Experimentally, As2Se3 (P21/c) has a formation enthalpy of -85.9 kJ/mol (at 298 K, by fluorine combustion calorimetry).
Task: estimate the r2SCAN+rVV10 result for As2Se3 (space group C2/m).
Answer: ΔEf -0.12 eV/atom

As measured, LiTiO2 (Fm-3m) has a density of 3.8 g/cm³ (powder, cubic, disordered Li and Ti).
Task: estimate the DFT (r2SCAN) result for tetragonal LiTiO2 (space group I4_1/amd).
Answer: crystal density 4.18 g/cm^3, formation energy with respect to competing phases -18 meV/atom, cohesive energy 5.86 eV/atom and density of states at the Fermi energy 0.26 per eV per atom

Q: What does DFT (r2SCAN) give for tetragonal BaNi2P2 (space group I4/mmm)?
A: The ω_log (r2SCAN) is 15.3 meV, the London magnetic penetration depth of the defect-free crystal from r2SCAN is 51 nm, the ξ0 (clean limit, r2SCAN) is 124 nm, the relative width of the superconducting gap distribution on the Fermi surface (r2SCAN functional) is 50 % and the λ⟨ω²⟩ (r2SCAN) is 283 meV².

Task: estimate the r2SCAN+U result for monoclinic TiV2O4 (space group C2/m).
Answer: bulk modulus B0 156 GPa

Q: What does r2SCAN+rVV10 give for tetragonal In2GeSe(001) (space group I-42d)?
A: The surface energy σ is 0.75 J/m².

Q: What does derived from r2SCAN and from the RPA on formation and cohesion (on r2SCAN's orbitals) give for monoclinic TiNb2C3 (space group C2/m)?
A: The unsigned error in the DFT E_form relative to RPA is 0.00 eV/atom.

Q: What does DFT (r2SCAN) give for Ti2MoGe2 (space group P4/mbm)?
A: The net spin moment is 0.00 μB per atom.

Q: What does DFT (r2SCAN) give for In2GeTe (space group I-42d)?
A: The crystal density is 5.45 g/cm^3, the formation energy with respect to competing phases is -12 meV/atom and the cohesive energy is 2.98 eV/atom.